SCAN+rVV10 gives Hg<sub>2</sub>GeSiBi<sub>4</sub> in I-4, #82 a density of states within about 0.2 eV of the Fermi energy of 0.169 states/eV per atom.
HSE06 gives TaLuN<sub>2</sub>O in Fmm2, #42 a theoretical E<sub>gap</sub> of 2.51 eV.
Measurements on GeO2 (rutile, P42/mnm) find a band gap of 4.68 eV. HSE06 predicts that alpha-cristobalite GeO<sub>2</sub> in P4<sub>1</sub>2<sub>1</sub>2, #92 has a theoretical E<sub>gap</sub> of 5.47 eV.
GLLB-SC predicts that MgZnSe2 in R3m (-3% biaxial strain in the (0001) plane) has a theoretical minimum direct energy gap of 3.054 eV.
HSE06 predicts that Mg2CdP2 in P3m1 has a theoretical E<sub>gap</sub> of 1.38 eV.
BEEF-vdW predicts that AuAsS2 in Pm has a theoretical E<sub>gap</sub> of 0.31 eV.
PBEsol predicts that YLaMg in I4mm, #107 has a lowest optical phonon frequency at Γ (imaginary shown as negative) of 97.36 cm⁻¹.
HSE06 predicts that HgCu<sub>2</sub>GeS<sub>2</sub>Te<sub>2</sub> in C2, #5 has a theoretical E<sub>gap</sub> of 0.72 eV.
r2SCAN predicts that W3N2 in R-3m has a formation enthalpy of -0.26 eV/atom.
r2SCAN gives NiFe<sub>2</sub>Hf<sub>3</sub> in P4/mmm, #123 (uniaxial strain ∥ [100]: +1%) (remark: without LO-TO splitting) a top zone-centre optical mode of 234 cm⁻¹.
rVV10 predicts that GeSbSe<sub>3</sub> in R-3, #148 (uniaxial strain ∥ [1-100]: -0.5%) (remark: without LO-TO splitting) has a top zone-centre optical mode of 294 cm⁻¹.
HSE06 predicts that RhMnTiGe in F-43m, #216 ((001) biaxial strain, ε = +1.6%) has a volume of 13.3 Å^3/atom.
LDA predicts that GaMoO<sub>4</sub> in I4<sub>1</sub>md, #109 (remark: doubtful: it includes the strain energy of another functional's geometry) has a formation enthalpy of -2.21 eV/atom.
r2SCAN gives GeSe<sub>2</sub>O<sub>6</sub> in P2<sub>1</sub>/c, #14 ((100) biaxial strain, ε = -0.5%) a static dielectric constant ε<sub>0</sub> of 7.4.
PBEsol predicts that In<sub>4</sub>Sb<sub>3</sub>As in P3m1, #156 (remark: without LO-TO splitting) has a top zone-centre optical mode of 203 cm⁻¹.
HSE06 gives Hf<sub>2</sub>BiNaO<sub>6</sub> in Imm2, #44 (uniaxial [001] strain of +2%, laterally clamped) a theoretical E<sub>gap</sub> of 4.34 eV.
PBEsol predicts that VCsAs<sub>2</sub> in Fd-3m, #227 has a formation enthalpy of -0.23 eV/atom.
PBEsol predicts that Sn3Ge4C in P3m1 (at 1.5 GPa) (remark: without LO-TO splitting) has a top zone-centre optical mode of 571 cm⁻¹.
r2SCAN gives CuAuPt<sub>2</sub> in P4/mmm, #123 a lowest optical phonon frequency at Γ (imaginary shown as negative) of 95.39 cm⁻¹.
MACE-MPA-0 (machine-learned potential) predicts that SnIn in P4/mmm, #123 (P = 2 GPa) (remark: doubtful: it relaxed to a cell whose proportions differ from the given one's by over 8%) has a volume of 26.2 Å^3/atom.
PBEsol predicts that rhombohedral MnIrBr6 in R-3, rhombohedral has a net spin moment of 0.00 μ_B/atom.
r²SCAN+SOC predicts that RuZr<sub>5</sub> in Cmmm, #65 has a volume of 21.3 Å^3/atom.
PET-OMat-S (machine-learned potential) predicts that L12 CoNi<sub>3</sub> ((001) biaxial strain, ε = +0.8%) (remark: without LO-TO splitting) has a top zone-centre optical mode of 274 cm⁻¹.
PBEsol predicts that FeK<sub>2</sub>GeTe<sub>4</sub> in I-42m, #121 has a shear modulus (VRH average) of 10.05 GPa, a Young's modulus (Voigt–Reuss–Hill average) of 25.86 GPa, a C<sub>11</sub> of 32.24 GPa, a C<sub>12</sub> of 13.78 GPa, a C<sub>13</sub> of 9.19 GPa and a C<sub>33</sub> of 56.58 GPa.
SevenNet-l3i5 (machine-learned potential) gives L10-ordered MnIr (uniaxial strain ∥ [001]: +1.5%) an ω<sub>max</sub>(Γ) of the simulation cell of 195.1 cm⁻¹, a strain energy per atom of 2.004 meV per atom and a σ<sub>uniaxial</sub> (tensile > 0) of 3.268 GPa.
AM05 predicts that Y2PdGe in Amm2 (remark: doubtful: it includes the strain energy of another functional's geometry) has a formation enthalpy of -0.89 eV/atom.
PET-OMat-S (machine-learned potential) gives SrZnGa in P63/mmc a formation enthalpy of -0.37 eV/atom.
r2SCAN gives PbHg4Se5 in Imm2 (remark: without LO-TO splitting) a top zone-centre optical mode of 169 cm⁻¹.
In the lab, LuF3 (Pnma) shows an electronic permittivity of 2.367 (along b, 295 K, polarized infrared reflectance) and a refractive index of 1.525 (at 589 nm). LDA predicts that LuF<sub>3</sub> in Pm-3m, #221 (input structure in space group R-3c) has a ⟨ε<sub>∞</sub>⟩ of 2.046, a n<sub>∞</sub> (orientational average) of 1.431 and a Δn (n<sub>e</sub> − n<sub>o</sub>) of 0.000.
vdW-DF2 gives LiRbBr<sub>2</sub> in Immm, #71 an electron band mass of 0.37 mₑ.
r2SCAN gives Ga in R-3m, #166 (P = 1 GPa) (remark: doubtful: two programs disagree under PBEsol) a length of lattice vector c of 18.28 Å.
PBEsol predicts that Ta<sub>2</sub>PbO<sub>6</sub> in P4/mmm, #123 (uniaxial [001] strain of +2.25%, laterally clamped) has a ⟨ε<sub>∞</sub>⟩ of 6.131, a n<sub>∞</sub> (orientational average) of 2.476 and a Δn (n<sub>e</sub> − n<sub>o</sub>) of -0.088.